According to r2SCAN, orthorhombic AlGaCuHf (Pmmm) has an a of 3.937 angstrom, a unit-cell edge length b of 3.941 angstrom and a c of 4.044 angstrom.
According to PBEsol, a monoclinic Sn₂InAu₈(001) slab (C2/m) (12.9 Å thin film) has a workfunction of 4.54 eV.
At the HSE06 level, a triclinic Ba₂Se₃(001) slab (P1̄) (13.0 Å thin film) shows a calculated minimum vertical band gap of 2.818 eV.
According to r2SCAN+D3(BJ)-ATM, cubic In₂SrO₄ (Fd3̄m) has a V/N of 15.1 A^3/atom. Measurements on In2SrO4 (Pnma) find a volume of 13.10 Å³/atom (diffraction).
According to r2SCAN, a monoclinic Mo₂Nb₆Ta(100) slab (C2/m) (4.9 Å thin film) has a workfunction of 3.52 eV.
According to PBEsol, trigonal Mg₂Ba₂AsPH₂ (P31m) has a harmonic average of the effective mass of holes over crystal directions of 0.465 m0 and a BaMgAsH–BaMgPH mixing energy (P3m1 endmembers as reference) of 0.702 meV atom⁻¹.
At the r2SCAN+rVV10 level, Pt substituting for Au (next to 10 Au and 2 Cr) in CrAu8 (I4/mmm) (1 in 24) shows a density of electronic states g(E) within roughly 0.4 eV on either side of the Fermi level of 0.340 states/eV per atom, a spin polarisation near the Fermi level of 13.49 % and a maximum local spin moment of 3.982 Bohr magnetons.
According to r2SCAN, a neutral V_Cu center (site 1 of 2) in tetragonal AlCu₃Te₄ (I4̄2m) (32-site supercell, all Δμ = 0 relative to the elemental phases) has a defect formation energy of 0.95 eV.
At the r2SCAN level, a Ba_K center (9-fold site) in Ruddlesden-Popper Ni₂K₃F₇ (1 out of 6) (remark: not the ground state) shows an a of 4.078 angstrom, a c of 20.99 angstrom, a mean distance between the dopant and its 9 nearest neighbours of 2.757 angstrom and a relative variation of the volume per atom of 3.415 %.
According to HSE06, a rhombohedral ZrAg₂Cl₆(0001) slab (R3̄) (17.5 Å thin film) has an E_vac − E_CBM of 4.13 eV.
At the r2SCAN level, cubic Ir₃Ba₂O₉ (I23) shows a heat of formation of -1.59 eV per atom.
At the r2SCAN+SOC level, a neutral Ba interstitial in Ba2YPdO6 (Fm-3m) (40-atom cell, from the pure elements) shows a defect formation energy of 2.49 eV.
According to r2SCAN, a slab cut parallel to the (110) plane of FeLiCs₂Cl₆ (thickness of about 14 Å, with substitution of the outermost Cl by Br) has an ionization potential of 6.23 eV.
According to WC, an As_O center (site 2 of 2) in monoclinic PdSO₄ (C2/c) (1 out of 32) (remark: doubtful: it includes the strain energy of another functional's geometry) has a substitutional energy of 2.71 eV.
According to PBEsol, a rhombohedral LuCsTe₂(112̄0) slab (R3̄m) (4.4 Å thin film) has an E_vac − E_CBM of 2.67 eV.
According to r2SCAN+D3(BJ), the (10-10) surface of Li3LaAs2 (P-3m1) (18.7 Å film) has a calculated minimum vertical band gap of 0.682 eV.
According to r2SCAN+D4, a Br_Se center (site 2 of 2) in tetragonal Zn₄SSe₃ (I4̄2m) (1 out of 12) (remark: doubtful: it includes the strain energy of another functional's geometry) has a substitutional energy of 1.77 eV.
At the r2SCAN+rVV10 level, ScFe4P2 (P42/mnm) shows a density of electronic states g(E) within roughly 0.4 eV on either side of the Fermi level of 0.558 states/eV per atom, a spin polarisation near the Fermi level of -38.16 % and a maximum local spin moment of 2.640 Bohr magnetons.
At the HSE06 level, tetragonal AlTa (I4₁/amd) shows a density of electronic states g(E) within roughly 0.2 eV on either side of the Fermi level of 0.437 states/eV per atom and an average electron speed at the Fermi level of 6.222 10⁵ m/s.
According to TM, the (100) surface of CsNa2TaS4 (I-42m) (7.2 Å film) has an E_vac − E_CBM of 2.92 eV.
At the rVV10 level, a sheet of TiSnPt2Se8 (Cm) (1 layer) shows a heat of formation of -0.40 eV per atom.
At the PBEsol level, an O_N center (site 4 of 5) in triclinic Cr₂Ti₆C₃N₅ (P1) (1 out of 10) shows an a of 2.979 angstrom, a unit-cell edge length b of 6.638 angstrom, a c of 7.852 angstrom, a mean distance between the dopant and its 6 nearest neighbours of 2.176 angstrom and a relative variation of the volume per atom of 0.223 %.
At the r2SCAN+rVV10 level, a Sr_Ti center in hexagonal TiB₂ (1 out of 8) shows a density of electronic states g(E) within roughly 0.4 eV on either side of the Fermi level of 0.178 states/eV per atom.
According to r2SCAN+SOC, a Sn_Ge center (site 2 of 5) in monoclinic Si₆CGe₅ (Pm) (1 out of 20) has a density of electronic states g(E) within roughly 0.4 eV on either side of the Fermi level of 0.066 states/eV per atom.